Simulation summary

crystal & symmetry & expt. & method & result \\
\hline
MnRbOF & Cc, #9 & - & r2SCAN & largest atom-resolved magnetic moment 3.75 μ_B; saturation magnetic polarisation J$_{s}$ 0.00 T; energetic preference for ferromagnetism over the lowest-lying alternative ordering -109 meV per magnetic atom \\
LuCl$_{3}$ & R$\bar{3}$, #148 & - & r²SCAN+D4 & computed energy gap 5.48 eV \\
Mg3Cd2Te5 & C2 & - & r²SCANh & computed minimum direct band gap 2.78 eV; density ρ 4.55 g/cm^3; energy above the lowest-energy combination of other phases 2 meV per atom \\
Fe$_{7}$As & Im$\bar{3}$m, #229 & - & r2SCAN & volume per atom 12.1 Å^3/atom \\
Mn$_{2}$LaBaO$_{6}$ & R$\bar{3}$, #148 & - & HSE06 & E$_{g}$ (HSE06) 1.55 eV \\
Lu2TeO6 & P21/c & - & DD-r²SCANH with spin-orbit coupling & DD-r²SCANH direct–fundamental gap difference E$_{g}$,dir − E$_{g}$ 0.00 eV \\
Al$_{2}$Ba$_{3}$O$_{5}$Br$_{2}$ & I4/mmm, #139 & - & r²SCAN0 & computed minimum direct band gap 5.94 eV; density ρ 5.47 g/cm^3 \\
SiBr$_{4}$ & P2$_{1}$/c, #14 & SiBr4 (phase not stated): density 3.292 g/cm³ (202 K) & r²SCAN+D4 & density ρ 3.39 g/cm^3; energy above the lowest-energy combination of other phases -123 meV per atom \\
AlSi2O5F & P1 & - & r2SCAN & volume per atom 12.0 Å^3/atom \\
CuNdSb$_{2}$ & P4/nmm, #129 & - & r²SCAN+rVV10 & density ρ 7.87 g/cm^3; energy above the lowest-energy combination of other phases -8 meV per atom; DOS at the Fermi level 0.29 per eV per atom \\
FePO$_{4}$ & I$\bar{4}$, #82 & FePO4 (P3121): volume 13.73 Å³/atom (diffraction) & r²SCAN+U & volume per atom 16.6 Å^3/atom \\
PbB$_{2}$O$_{3}$F$_{2}$ & Pba2, #32 & - & r²SCAN+rVV10 & K$_{0}$ 82 GPa \\
NbO$_{2}$I & Pnma, #62 & - & PBE & volume per atom 21.7 Å^3/atom \\
Mn$_{4}$PbO$_{5}$ & R$\bar{3}$m, #166 & - & r2SCAN & magnetisation μ_0M computed with the r²SCAN functional 0.00 T \\
Ca3Gd2Nb5N10 & R-3m & - & r2SCAN & density ρ 7.03 g/cm^3; energy above the lowest-energy combination of other phases 37 meV per atom; cohesive energy E$_{c}$ 6.13 eV per atom; DOS at the Fermi level 0.39 per eV per atom \\
CuFeCs$_{2}$H$_{6}$ & P$\bar{3}$m1, #164 & - & r2SCAN & magnetic moment 0.00 μ_B/atom \\
CrMg$_{3}$S$_{4}$ & I4/mcm, #140 & - & HSE06 & largest atom-resolved magnetic moment 3.49 μ_B; saturation magnetic polarisation J$_{s}$ 0.00 T; energetic preference for ferromagnetism over the lowest-lying alternative ordering -5 meV per magnetic atom \\
WBa$_{2}$RaO$_{6}$ & I4/m, #87 & - & HSE06 & computed energy gap 4.05 eV \\
NiMo$_{2}$C$_{2}$ & I4/mmm, #139 & - & r2SCAN & density ρ 8.38 g/cm^3; energy above the lowest-energy combination of other phases 166 meV per atom; cohesive energy E$_{c}$ 6.19 eV per atom; DOS at the Fermi level 0.67 per eV per atom \\
chalcopyrite CuBS$_{2}$ & - & - & AFQMC on cohesion (against r²SCAN) & AFQMC correction to E$_{coh}$ -0.01 eV per atom \\
Hf$_{2}$BiTlO$_{6}$ & R3, #146 & - & r2SCAN & magnetic moment 0.00 μ_B/atom \\
CoV3O6 & P1 & - & r²SCAN+U & largest atom-resolved magnetic moment 2.52 μ_B; saturation magnetic polarisation J$_{s}$ 0.23 T; energetic preference for ferromagnetism over the lowest-lying alternative ordering -29 meV per magnetic atom \\
Si$_{2}$As$_{2}$H & Pbam, #55 & - & r2SCAN & volume per atom 21.4 Å^3/atom \\
ZrLu$_{2}$SrO$_{6}$ & R3, #146 & - & r2SCAN & density ρ 7.42 g/cm^3; energy above the lowest-energy combination of other phases 53 meV per atom; cohesive energy E$_{c}$ 6.99 eV per atom \\